Compound  Space group  Case  Theory  Remark  Result  experimental value
Be2CdZnTe3Se(010) slab  Cm  10.3 Å thin film  HSE06@PBE  -  theoretical min. direct gap 2.883 eV  -
Hf5C4N  R-3m  neutral O interstitial, 30-atom cell, from the pure elements  DFT-r2SCAN  -  formation energy E_f 0.91 eV  -
Sc3InAlN5  I4mm  -  DFT-PBEsol  doubtful: the gap is so narrow that the bands may be inverted  harmonic average of the effective mass of holes over crystal directions 0.335 m_e  -
W3GeSi5  Fmm2  -  DFT (LDA)  doubtful  average DOS within approximately ±0.2 eV of the Fermi level 0.103 states/eV per atom  -
LiMnS2(11-20) slab  R-3m  7.0 Å thin film  DFT-PBE  not the ground state  electron affinity χ 4.66 eV  -
B20 PtAl  P213  neutral Al-on-Pt antisite, 32-atom cell  WC  -  average DOS within approximately ±0.4 eV of the Fermi level 0.178 states/eV per atom  -
ScGaN2  R-3m  neutral N vacancy defect (v_{N}), 28-atom simulation cell, with respect to the elemental phases  DFT-PBE  -  formation energy E_f 3.06 eV  -
CsKF2(110) slab  P4/mmm  5.8 Å thin film  PBE+D3  -  E_vac − E_VBM 4.84 eV  -
Si-III  -  -  DFT-r2SCAN  -  unit cell dimension a 6.643 angstrom; calculated density 2.545 g cm⁻³; mean nearest-neighbor separation 2.317 angstrom; shortest distance between non-H atoms 2.317 angstrom  a = 6.628 Å (polycrystal, X-ray diffraction), density 2.559 g/cm³ (Si-III (gamma), cubic, metastable, after pressure release)
Sb2Se3  Pnma  sheet, 1 layer  PBE+D3(BJ)  doubtful  harmonic average of the effective mass of holes over crystal directions 0.528 m_e  -
Ca3Ag3As2P  P-62m  -  DFT-r2SCAN  doubtful: it includes the strain energy of another functional's geometry  energy relative to the composition-weighted average of CaAgAs and CaAgP in their P-62m forms 4.419 meV atom⁻¹  -
CuSn4(110) slab  Ccce  11.1 Å thin film  r2SCAN+SOC  doubtful: it includes the strain energy of another functional's geometry  γ_surf 0.42 J m-2  -
ZnSb2O4  P42/mbc  neutral O vacancy (next to 2 Sb and 1 Zn), 28-atom cell, from the pure elements  SevenNet-0 (machine-learned potential)  -  formation energy E_f 3.38 eV  -
HfZr  P-6m2  (11-20) surface, 12.9 Å film  DFT (LDA)  doubtful: it includes the strain energy of another functional's geometry  γ_surf 2.13 J m-2  -
fcc La  Fm-3m  -  RPBE  -  atomic volume 38.9 Å³ per atom  volume 37.13 Å³/atom (diffraction)
TaWMo(110) slab  I4mm  9.0 Å thin film  DFT-PBEsol  -  γ_surf 3.24 J m-2  -
Cd3HgSSe3  R3m  -  DFT-PBEsol  -  atomic volume 27.4 Å³ per atom  -
zinc blende ZnSe(110) slab  F-43m  6.0 Å thin film  DFT-PBEsol  -  E_vac − E_VBM 5.67 eV  ionisation energy 6.82 eV ((110) face, photothreshold)
fcc Ti(110) slab  -  4.3 Å thin film  DFT-r2SCAN  -  vacuum work function 3.34 eV  Ti (P63/mmc): work function 4.17 eV (photoelectric)
vacancy-ordered double perovskite Cs2SnCl6(111) slab  -  17.9 Å thin film  HSE06@PBE  -  electron affinity χ 3.65 eV  -
ZnSnN2  R3m  (11-20) surface, 10.2 Å film  DFT-PBEsol  doubtful: it includes the strain energy of another functional's geometry  γ_surf 1.43 J m-2  -
Ba2AgSb(110) slab  Fm-3m  14.8 Å thin film  HSE06@PBE  -  theoretical min. direct gap 0.769 eV  -
W3MoSe4Te4  Pm  -  DFT-HSE06  -  theoretical occupied-unoccupied gap 0.073 eV  -
PtNiAl2  P21  -  DFT-PBEsol  doubtful  average DOS within approximately ±0.2 eV of the Fermi level 0.221 states/eV per atom  -